Simulation summary

1. orthorhombic CoCuGe2 (Pmn2_1, no. 31), (100) face, 3.5 Å film: vdW-DF2 (remark: doubtful: it includes the strain energy of another functional's geometry) surface energy 0.52 J/m2
2. hexagonal Sc2AgTiN4 (P-6m2, no. 187), neutral Ti antisite on the Ag site (TiAg), 32-atom cell, from the pure elements: PW91 (remark: doubtful: it includes the strain energy of another functional's geometry) ΔE_f -7.38 eV
3. rhombohedral B2NP (R3m, no. 160), (11-20) face, 7.3 Å film: revPBE (remark: doubtful: it includes the strain energy of another functional's geometry) surface energy 0.41 J/m2
4. ZrSiC2 (P3m1), Sc substituting for Zr (site 1 of 2), 1 in 8: DFT (PBE) (remark: doubtful: it includes the strain energy of another functional's geometry) energy of substitution 0.79 eV
5. rhombohedral ZrTiN2 (R-3m, no. 166): DFT (PBE) cell parameter a 3.141 Å, lattice constant c 15.29 Å
6. tetragonal Sc2TaNbO8 (I-4, no. 82): DFT (PBEsol) (remark: doubtful: it includes the strain energy of another functional's geometry) formation energy -3.20 eV atom⁻¹
7. orthorhombic TiNbO4 (Cmmm, no. 65): DFT (PBEsol) mean density of states in a window of roughly ±0.2 eV centred on E_F 0.563 states/eV per atom
8. orthorhombic SnSiO4 (Pmn2_1, no. 31), (100) face, 9.0 Å film: MACE-MPA-0 (machine-learned potential) surface energy 1.10 J/m2
9. yttrium nitride, (001) thin film, about 15 Å thick, with La for the outermost Y: SCAN CBM depth below vacuum 1.48 eV
10. rhombohedral Zn2SSe (R3m, no. 160): GLLB-SC calculated minimum vertical band gap 2.711 eV
11. orthorhombic aluminum oxyfluoride (Pmmn, no. 59), 2D slab, 3 layers: PBE0@PBE ionization potential 9.65 eV
12. hexagonal RbZnBr3 (P6_3/mmc, no. 194), (10-10) face, 6.4 Å film: DFT (PBEsol) ionization potential 5.61 eV
13. galena (PbS) (Fm-3m), (001) surface, 11.8 Å film: HSE06@PBE CBM depth below vacuum 3.02 eV [lab value: PbS (Fm-3m): electron affinity 4.6 eV (300 K)]
14. zinc-blende InP (F-43m): PBE0@PBE calculated minimum vertical band gap 2.170 eV [lab value: band gap 1.35 eV (300 K)]
15. orthorhombic magnesium silicon nitride (Pna2_1, no. 33), Sb atom occupying a Si lattice site (SbSi), 12.5% Sb: mBJ net spin magnetisation per cell 1 μB, highest spin magnetic moment among all atomic sites 0.201 μB
16. orthorhombic tantalum nickel sulfide (Cmcm, no. 63), 2D slab, 1 layer: PBE+D3(BJ) average nearest-neighbor distance ⟨d_NN⟩ 2.345 Å, distance between the outermost atomic planes 4.170 Å, cell parameter a 3.368 Å, b lattice parameter 14.97 Å
17. orthorhombic rubidium trisulfide (Cmc2_1, no. 36): DFT (PBEsol) average volume per atom 28.8 Å³/atom [lab value: volume 30.28 Å³/atom (diffraction)]
18. cubic Cu3Ir (Pm-3m, no. 221): PET-OMat-S (machine-learned potential) compression modulus 181 GPa
19. L12 MnPt3 (Pm-3m, no. 221), Ag atom occupying a Mn lattice site (AgMn), 1 in 8: DFT (PBE) mean density of states in a window of roughly ±0.4 eV centred on E_F 0.860 states/eV per atom, DOS spin polarization near E_F 24.20 %, net spin magnetisation per cell 29.27 μB, highest spin magnetic moment among all atomic sites 3.771 μB
20. orthorhombic hafnia (Pbca, no. 61), (001) face, 15.3 Å film: HSE06@PBE calculated band gap E_g 5.43 eV [lab value: bulk HfO2 (monoclinic, P21/c): band gap 6.0 eV (approximate)]
21. monoclinic Ba2ZnCdO2Se2 (Pm, no. 6): DFT (PBE) (remark: doubtful) cell parameter a 7.211 Å
22. trigonal GeSi15 (P3m1, no. 156), neutral interstitial Si (Si_{i}), 48-atom cell: DFT (PBE) calculated gap between the highest occupied and lowest unoccupied levels 0.000 eV
23. rock-salt SrS (Fm-3m), (110) surface, 8.5 Å film: SCAN CBM depth below vacuum 1.64 eV
24. orthorhombic LaMnSi2 (Cmcm, no. 63): DFT (PBEsol) cell parameter a 4.109 Å, b lattice parameter 17.53 Å, lattice constant c 3.990 Å, density 5.778 g/cm3, average nearest-neighbor distance ⟨d_NN⟩ 2.538 Å, min. internuclear distance 2.343 Å [lab value: a = 4.191, b = 17.68, c = 4.073 Å (293 K, diffraction, on the paper's own axes)]